1. NiPt₈Ga₂ intermetallic [C2/m]: r2SCAN ρλ product along the least favorable axis 18.6 ×10⁻¹⁶ Ω m², transport spin polarisation 13 %
2. Hf₃Nb₂In₃ intermetallic [Immm]: r2SCAN absorption cross section per unit volume of a small sphere in water from 400 to 700 nm 13 μm²/μm³, absorption cross section per unit volume of a small sphere in water from 700 to 1350 nm 4.4 μm²/μm³
3. Ti2MnCoIr2Al2 [P-4m2]: r2SCAN modulus of elasticity in shear 86.4 GPa, E-modulus 222 GPa, Poisson ratio (ν) 0.28, crystallographic density Dx 9.67 g/cc, incompressibility K 171 GPa, universal anisotropy factor AU 1.6
4. La3Mg3TlIn2 [P-62m]: r2SCAN plasma frequency 1.00 eV, √⟨v_F²⟩ 2.98 ×10⁵ m/s, electrical resistivity times electron MFP 159 ×10⁻¹⁶ Ω m², minimum plasma frequency 0.73 eV, maximum plasma frequency 1.39 eV, resistivity–mean free path product along the best axis 89.0 ×10⁻¹⁶ Ω m²
5. Cl₈H₂MnPb [C2/m]: r²SCAN+U+rVV10 electron mass 5° off the [10−1] direction 39 m_0
6. C₄H₁₈B₁₂ [C2/c]: r²SCAN+rVV10 modulus of elasticity in shear 4.1 GPa, E-modulus 10.6 GPa, Poisson ratio (ν) 0.30, crystallographic density Dx 1.14 g/cc, incompressibility K 8.8 GPa, universal anisotropy factor AU 7.0
7. Sr₂Ni₂In intermetallic [C2/c]: r2SCAN optical reflectivity R at 450 nm 52 %, optical reflectivity R at 550 nm 55 %, optical reflectivity R at 633 nm 59 %, optical reflectivity R at 650 nm 60 %
8. zinc titanium nitride (ZnTiN₂) [P3m1]: HSE06 theoretical direct band gap 2.49 eV, bandgap calculated with spin–orbit coupling (SOC) 2.14 eV
9. tin telluride (SnTe₂) [I4/mmm]: r²SCAN+rVV10 absorption cross section per unit volume of a small sphere in water from 400 to 700 nm 7.9 μm²/μm³, absorption cross section per unit volume of a small sphere in water from 700 to 1350 nm 3.9 μm²/μm³
10. HfTa₂Fe₃ intermetallic [P4/mmm]: r2SCAN 11 component of the elastic stiffness tensor in Voigt notation 322 GPa, 12 component of the elastic stiffness tensor in Voigt notation 122 GPa, 13 component of the elastic stiffness tensor in Voigt notation 127 GPa, 33 component of the elastic stiffness tensor in Voigt notation 291 GPa, 44 component of the elastic stiffness tensor in Voigt notation 64.3 GPa, 66 component of the elastic stiffness tensor in Voigt notation 62.1 GPa
11. sodium aluminum antimonide (Na₂Al₂Sb₃) [P2₁/c]: r²SCAN+rVV10 cell volume per atom 27.8 Å3/atom; vs experiment: volume 28.07 Å³/atom (293 K, diffraction)
12. TaNb2 [I4/mmm]: r2SCAN nearest-neighbour Nb–Nb distance 2.84 angstrom, minimum Ta–Nb interatomic distance 2.87 angstrom
13. SrCuAu₄Ga₂ intermetallic [R-3m]: r2SCAN magnitude of e²qQ/h at the Cu site 4.90 MHz, Cu NQR frequency ν_NQR (highest line) 2.45 MHz, main component Vzz of the EFG tensor at Ga 4.68 ×10²¹ V/m², electric field gradient asymmetry η at the gallium nucleus 0.00, magnitude of e²qQ/h at the Ga site 19.3 MHz, Ga NQR frequency ν_NQR (highest line) 9.67 MHz
14. Pd₄CuAg₄ intermetallic [I4/mmm]: r2SCAN imaginary part of the interband dielectric function at 0.5 eV 24, imaginary part of the interband dielectric function at 0.75 eV 19, imaginary part of the interband dielectric function at 1 eV 18, imaginary part of the interband dielectric function at 1.25 eV 21, imaginary part of the interband dielectric function at 1.5 eV 20, imaginary part of the interband dielectric function at 2 eV 14
15. WNiB [Pnma]: r2SCAN formation energy -0.37 eV per atom
16. Mg₆GaBi intermetallic [Amm2]: r2SCAN density of states at the Fermi energy 0.35 per eV per atom
17. MgZrRhIn [F-43m]: r²SCAN shifted to the HSE06 gap long-wavelength limit of the optical refractive index n∞ 4.51, optical dielectric constant 20.3, RI at 589 nm 5.84, lowest photon energy with direct absorption coefficient α_dir ≥ 1 μm⁻¹ 1.57 eV, theoretical E_onset − Eg 0.85 eV, lowest photon energy with direct absorption coefficient α_dir ≥ 10 μm⁻¹ 1.63 eV
18. PrCoIn₅ intermetallic [P4/mmm]: r2SCAN 11 component of the elastic stiffness tensor in Voigt notation 125 GPa, 12 component of the elastic stiffness tensor in Voigt notation 34.0 GPa, 13 component of the elastic stiffness tensor in Voigt notation 40.6 GPa, 33 component of the elastic stiffness tensor in Voigt notation 132 GPa, 44 component of the elastic stiffness tensor in Voigt notation 34.6 GPa, 66 component of the elastic stiffness tensor in Voigt notation 47.3 GPa
19. manganese gallium fluoride (MnGa₂F₆) [C2/c]: r²SCAN+U me* (4° from c*) 0.75 m_0, electron m* (∥ b) 0.92 m_0, conduction-band effective mass at 4° from the a axis 0.99 m_0
20. cesium lead zinc telluride (Cs₂PbZn₂Te₄) [C2/m]: r²SCAN + spin-orbit coupling r²SCAN bandgap including SOC 0.87 eV
21. ordered Ta₁.₅Nb₀.₅InC [P3m1]: r2SCAN minimum Ta–C interatomic distance 2.17 angstrom, minimum Nb–C interatomic distance 2.19 angstrom, minimum Ta–In interatomic distance 3.02 angstrom, minimum Nb–In interatomic distance 3.03 angstrom
22. ClTe₂Tl₅ [I4/mcm]: r²SCAN+rVV10 bulk modulus B 26 GPa
23. hafnium zirconium arsenide (Hf₃Zr₂As₂) [C2/m]: r2SCAN real part of the dielectric constant at a wavelength of 633 nm 1.4, Im(ε) at 633 nm 21
24. cesium cadmium tin iodide (Cs₂CdSnI₆) [Fm-3m]: r²SCAN+rVV10 formation energy -1.08 eV per atom